With DFT-PBEsol, we obtain for AgBGeO$_{4}$ (I$\bar{4}$) an enthalpy of formation of -1.62 eV/atom.
Calculations on ZnHg$_{5}$STe$_{5}$ (P3m1) with r2SCAN+SOC yield an enthalpy of formation of -0.25 eV/atom.
Calculations on Co$_{6}$TaTi$_{5}$ (Cmmm) with BEEF-vdW (remark: doubtful: it includes the strain energy of another functional's geometry) yield an enthalpy of formation of -0.34 eV/atom.
Calculations on PtRhLaSi$_{2}$ (P4/nmm) with vdW-DF2 yield an enthalpy of formation of -0.92 eV/atom.
With DFT-PBEsol, we obtain for TaNi5 (P4/mmm) an enthalpy of formation of -0.08 eV/atom.
With DFT-r2SCAN, we obtain for ZrY$_{2}$N$_{3}$ (P$\bar{3}$m1) an enthalpy of formation of -2.03 eV/atom.
Calculations on Os$_{2}$PuGe$_{2}$ (I4/mmm) with DFT (LDA) yield an enthalpy of formation of -0.23 eV/atom.
Calculations on Hf$_{2}$LaKO$_{6}$ (P4/mmm) with revTPSS yield an enthalpy of formation of -3.31 eV/atom.
With DFT (LDA), we obtain for Ta$_{3}$As$_{2}$ (P4/m) (remark: doubtful: it includes the strain energy of another functional's geometry) an enthalpy of formation of -0.44 eV/atom.
With DFT-PBEsol, we obtain for Ru3CuAl4 (Pmmm) an enthalpy of formation of -0.60 eV/atom.
Calculations on Sn$_{3}$SiC$_{4}$ (P$\bar{6}$m2) with r2SCAN+rVV10 yield an enthalpy of formation of 1.12 eV/atom.
With DFT-PBEsol, we obtain for Ga$_{2}$SnTi$_{5}$O$_{2}$ (Amm2) an enthalpy of formation of -1.23 eV/atom.
Calculations on Al$_{3}$Sc$_{2}$SiGe (P$\bar{1}$) (ordered, space group P$\bar{1}$, 100% unlike pairs) with DFT-r2SCAN yield an enthalpy of formation of -0.54 eV/atom.
Calculations on Nb4FeIr3 (I4/mmm) with r2SCAN-L (remark: doubtful: it includes the strain energy of another functional's geometry) yield an enthalpy of formation of -0.34 eV/atom.
With HSE06+D3(BJ), we obtain for TaTe$_{2}$ (tantalum(IV) telluride) (R$\bar{3}$m) an enthalpy of formation of -0.41 eV/atom.
With rev-vdW-DF2, we obtain for MoSnPtSe$_{6}$ (P3m1) an enthalpy of formation of -0.31 eV/atom.
With WC, we obtain for Zn$_{3}$Li$_{4}$ (R$\bar{3}$m) (initially C2/m) an enthalpy of formation of -0.16 eV/atom.
Calculations on Bi$_{2}$CuKO$_{2}$Se$_{2}$ (P$\bar{4}$m2) with DFT-HSE06 yield an enthalpy of formation of -0.59 eV/atom.
With DFT-r2SCAN, we obtain for MgTlO6Cl (P312) (remark: doubtful: two programs disagree under PBEsol) an enthalpy of formation of -0.43 eV/atom.
Calculations on C$_{2}$P$_{2}$Te$_{3}$ (Pnma) with DFT (LDA) (remark: doubtful: it includes the strain energy of another functional's geometry) yield an enthalpy of formation of 1.10 eV/atom.
Calculations on PbLi$_{2}$GeSe$_{4}$ (I$\bar{4}$2m) with DFT-HSE06 yield an enthalpy of formation of -0.82 eV/atom.
Calculations on CsKCu2C4 (P4/mmm) with DFT (LDA) (remark: doubtful: it includes the strain energy of another functional's geometry) yield an enthalpy of formation of 0.45 eV/atom.
Calculations on double perovskite RuLuBa$_{2}$O$_{6}$ (starting from the Fm-3m structure) with SOGGA yield an enthalpy of formation of -2.53 eV/atom.
With DFT-HSE06, we obtain for SrMnAl3 (Pm-3m) an enthalpy of formation of 0.09 eV/atom.
With DFT-r2SCAN, we obtain for Ru$_{3}$YB$_{2}$ (P6/mmm) an enthalpy of formation of -0.51 eV/atom.
Experimentally, C2H6N10O2 (P-1) has a formation enthalpy of 425.7 kJ/mol (oxygen bomb combustion calorimetry). With r2SCAN+D3(BJ), we obtain for C$_{2}$H$_{6}$N$_{10}$O$_{2}$ (P$\bar{1}$) an enthalpy of formation of 0.04 eV/atom.
Calculations on MgFeMnV (P$\bar{4}$3m) with DFT-PBEsol (remark: doubtful) yield an enthalpy of formation of 0.11 eV/atom.
Experimentally, IrAl (Pm-3m) has a formation enthalpy of -185.5 kJ/mol (powder, direct synthesis calorimetry). Calculations on IrAl (P213) with DFT (LDA) (remark: doubtful: it includes the strain energy of another functional's geometry) yield an enthalpy of formation of -0.76 eV/atom.
With BEEF-vdW, we obtain for Cu$_{2}$Ni$_{5}$ (Immm) (remark: doubtful: it includes the strain energy of another functional's geometry) an enthalpy of formation of 0.05 eV/atom.
Calculations on LiGaTe$_{2}$ (lithium gallium ditelluride) (I4/mcm) with DFT-r2SCAN yield an enthalpy of formation of -0.62 eV/atom.
With SCAN+rVV10, we obtain for InLa$_{3}$Ba$_{3}$O$_{9}$ (R3) (remark: doubtful: it includes the strain energy of another functional's geometry) an enthalpy of formation of -3.12 eV/atom.
Calculations on Co$_{2}$WY$_{2}$ (Immm) with DFT-r2SCAN yield an enthalpy of formation of 0.02 eV/atom.